Sr2TiNbS6 in P4/mmm by r2SCAN (remark: doubtful) -> density of states within about 0.2 eV of the Fermi level 0.219 states/eV per atom
lithium tantalum niobium oxide (Li2TaNbO6) in R3, at 4.5 GPa by HSE06@PBE -> calculated smallest direct gap 5.617 eV
TiAlPbLaO6 in F-43m by SCAN -> hole mass (harmonic mean over directions) 0.912 m_e
Ca3Ti2SnO9 in Amm2 by PBE -> volume 15.3 Å³ per atom
tungsten molybdenum sulfide (WMo2S6) in Cm, -0.75% uniaxial strain along [010] by PBE+D3(BJ) -> volume 17.2 Å³ per atom
titanium vanadium oxide (TiVO3) in R3c, -2.4% biaxial strain in the (11-20) plane, other dimensions held by PET-OMat-S+D3(BJ) (machine-learned potential) -> energy relative to the unstrained cell 15.70 meV/atom, mean in-plane stress, positive in tension -10.55 GPa
PdCoNi6 intermetallic in R-3m, at 10 GPa by PBEsol -> volume 10.6 Å³ per atom
ZrVS4 in P-6m2, -0.5% biaxial strain in the (0001) plane by LDA -> magnetic moment 0.08 μB per atom
lanthanum ruthenium aluminum oxide (La2RuAlO6) in P4/mmm by SevenNet-0 (machine-learned potential) (remark: without LO-TO splitting) -> highest zone-center phonon 708 cm⁻¹
wurtzite aluminum phosphide, +2% uniaxial strain along [1-100] by PBEsol -> lattice constant a 3.913 Å, lattice constant c 6.316 Å, density 2.329 g/cm³, mean distance to the nearest neighbour 2.372 Å, shortest distance from Al to its first shell of neighbours 2.372 Å, longest distance from Al to its first shell of neighbours 2.385 Å; vs measured: unstrained AlP (cubic, F-43m): density 2.4 g/cm³ (300 K)
zirconium aluminum carbide (Zr3Al3C5) in P63/mmc by PET-OMAD-S (machine-learned potential) -> formation energy -0.60 eV per atom
CuAuRe2O8 in I-4 by PBEsol (remark: doubtful) -> hole mass (harmonic mean over directions) 2.807 m_e
B20 nickel monosilicide in P213 by PBE -> volume 11.5 Å³ per atom; vs measured: NiSi (Pnma): volume 12.10 Å³/atom (diffraction)
B2 RuSc in Pm-3m, +3% biaxial strain in the (111) plane by PBEsol (remark: without LO-TO splitting) -> highest zone-center phonon 228 cm⁻¹
Co5Rh intermetallic in Pmm2 by PBE -> lowest optical phonon at the zone centre (negative if imaginary) 72.48 cm⁻¹
CoNiAl2 in P4/mmm, at 6 GPa by rSCAN -> density of states within about 0.2 eV of the Fermi level 0.478 states/eV per atom, mean Fermi velocity 4.242 10⁵ m/s
ZrTiMo2Si4 in Pmm2 by PET-OMat-S (machine-learned potential) -> volume 15.7 Å³ per atom
TaSe2 (tantalum diselenide), sheet by PBEsol -> lattice constant a 3.435 Å, mean distance to the nearest neighbour 2.585 Å, height between the outermost atoms 3.315 Å
W3MoS6Se2 in Imm2 by LDA (remark: doubtful: it includes the strain energy of another functional's geometry) -> formation energy -0.93 eV per atom
RhF3 (rhodium trifluoride) in R-3c by PBE -> lattice constant a 4.998 Å, lattice constant c 13.77 Å, density 5.349 g/cm³, mean distance to the nearest neighbour 2.004 Å; vs measured: a = 4.888, c = 13.55 Å
In2STe2, sheet by MACE-MPA-0 (machine-learned potential) (remark: without LO-TO splitting) -> highest zone-center phonon 220 cm⁻¹
In4P2AsSb in Pm, +1.5% uniaxial strain along [001] by r2SCAN -> longest distance from As to its first shell of neighbours 2.717 Å, mean transverse strain -0.405 %
TiSiC2 in P3m1 by PBE -> lattice constant a 3.249 Å, lattice constant c 5.158 Å, density 3.521 g/cm³, mean distance to the nearest neighbour 1.926 Å, shortest distance from C to its first shell of neighbours 1.889 Å, longest distance from C to its first shell of neighbours 2.123 Å
GaAl7N8 in Cm by PBE (remark: doubtful: it includes the strain energy of another functional's geometry) -> formation energy -1.28 eV per atom
Li3AsO4 in I4/mmm by PBE -> formation energy -1.61 eV per atom; vs measured: Li3AsO4 (orthorhombic, Pmn21): formation enthalpy -1623.4 kJ/mol, or -2.1032 eV/atom (298 K)
NbWS2Se2 in P3m1 by PBE+D3(BJ) -> density 7.176 g/cm³, mean distance to the nearest neighbour 2.478 Å, lattice constant a 3.286 Å, lattice constant c 12.34 Å, mean distance from the Nb site to its 6 nearest neighbours 2.514 Å
scandium aluminum nitride (Sc3AlN4) in Pm by PBE -> density 3.534 g/cm³, mean distance to the nearest neighbour 2.043 Å, lattice constant a 4.523 Å, lattice constant b 3.579 Å, lattice constant c 6.323 Å, β of the conventional cell 90.04 °
Mg2AsH in P4/mmm by PW91 -> bulk modulus 60 GPa
As2STe2, sheet by PBE+D3(BJ) (remark: doubtful) -> ionization energy 5.80 eV
PbSi7C8 in Pm by TPSS -> electron effective mass 0.27 electron masses
In3P2Sb in P3m1, +1% biaxial strain in the (0001) plane by PET-OMAD-S (machine-learned potential) -> volume 28.6 Å³ per atom
zirconium indium nitride (ZrIn3N4) in Pm-3m by PBEsol -> calculated band gap 0.00 eV